Computed values

Calculations on Co$_2$Pd$_2$GeSi$_3$ in #6 with PBE yield an electronic DOS in a window of about ±0.2 eV centered on the Fermi energy of 0.307 states/eV per atom. With SCAN, we obtain for zincblende AlAs a volume per atom of 22.8 A^3/atom. In the lab, AlAs (F-43m) shows a volume of 22.67 Å³/atom (diffraction). Calculations on kesterite MgCu$_2$SnS$_4$ with PBEsol yield a calculated lowest direct band-gap energy E$_{dir}$ of 0.336 eV. In the lab, MgCu2SnS4 (I-4) shows a band gap of 1.55 eV (film, optical absorption). With GFN1-xTB (tight binding), we obtain for Sn$_3$Si in #156 (-0.75% [0001] uniaxial strain) a volume per atom of 30.6 A^3/atom. With PBEsol, we obtain for K$_4$TiCO$_6$ in #5 a ΔH$_f$ of -2.02 eV atom⁻¹. Calculations on HfZrS$_4$ in #164 (-3% [1-100] uniaxial strain) with PBE+D3(BJ) yield a volume per atom of 21.2 A^3/atom. With PBE, we obtain for CoNi$_2$TeO$_6$ in #146 (under biaxial strain of +1.5% in the (0001) plane) a volume per atom of 10.9 A^3/atom. Calculations on Mg$_4$Zn$_3$O$_7$ in #166 (ordering with R-3m symmetry, 29% of pairs unlike) with vdW-DF2 (remark: doubtful: it includes the strain energy of another functional's geometry) yield a ΔH$_f$ of -2.47 eV atom⁻¹. Calculations on Pd$_6$TlBBi in #174 with r2SCAN yield an electronic DOS in a window of about ±0.2 eV centered on the Fermi energy of 0.341 states/eV per atom. Calculations on HfTiO$_4$ in #5 with PBEsol yield a volume per atom of 12.6 A^3/atom. Calculations on As$_4$SeS in #164 with r2SCAN+rVV10 yield a ΔH$_f$ of -0.03 eV atom⁻¹. With PBEsol, we obtain for a 2D form of GeBiSbTe₄ (uniaxial strain of -2% in the sheet plane, transverse to the shortest primitive vector) (remark: doubtful) a valence band maximum below the vacuum level of 5.17 eV. Calculations on HfZrAs4 in Pmn21 (+3% biaxial strain in the (100) plane, other dimensions held) with MACE-MPA-0 (machine-learned potential) yield an E$_{strain}$ of 23.73 meV per atom and a ⟨σ$_∥$⟩ (tension positive) of 6.200 GPa. With PBE, we obtain for FeCoB2 in I-4m2 a volume per atom of 7.9 A^3/atom. With PBE, we obtain for Ga$_2$PSb in #46 a density ρ of 4.808 g/cm^3, a mean nearest-neighbor separation of 2.472 Å, a unit cell dimension a of 8.292 Å, a unit-cell edge length b of 8.306 Å and a unit-cell edge length c of 11.72 Å. With PBE+U, we obtain for In2Cr2Ga2O9 in Pbam a unit cell dimension a of 7.212 Å, a unit-cell edge length b of 8.646 Å and a unit-cell edge length c of 6.110 Å.